DFT results

Within PET-OMAD-S (machine-learned potential), Al3P2As (I-4m2, No. 119) is found to have a K0 of 78 GPa.
Within PBE+D4, AgCuCl2 (P3m1) (at 2 GPa) (remark: without LO-TO splitting) is found to have a maximum zone-center phonon frequency (no LO-TO splitting) of 293 cm-1.
YSc5N6 (Pmmm, No. 47) (biaxial ε∥ = -2%, (001) plane) was studied in DFT (PBEsol), where its V/N equals 11.3 Å3/atom.
Within DFT (r2SCAN), HfPtSi2 (Pmc21, No. 26) is found to have a unit cell dimension a of 3.272 angstrom, a cell length b of 6.690 angstrom, a cell parameter along the c axis of 6.037 angstrom, a calculated density of 10.80 g/cm^3, a ⟨dNN⟩ of 2.545 angstrom and a shortest center-to-vertex distance in the Pt coordination polyhedron of 2.479 angstrom.
elemental mercury (P6/mmm, No. 191) (+0.8% axial strain in the [0001] direction) was studied in DFT (r2SCAN) (remark: doubtful), where its D(E) averaged from about 0.2 eV below to about 0.2 eV above EF equals 0.153 states/eV per atom.
A sheet of MoTe2 was studied in HSE06@PBE, where its electron affinity equals 3.40 eV.
scandium aluminate (R32, No. 155) (at p = 8 GPa) was studied in MACE-MPA-0 (machine-learned potential), where its V/N equals 9.9 Å3/atom. Measurements on ScAlO3 (Pnma) at ambient pressure find a volume of 9.30 Å³/atom (283 K, diffraction).
Within DFT (PBEsol), PbCdTe2 (R-3m, No. 166) is found to have a V/N of 30.1 Å3/atom.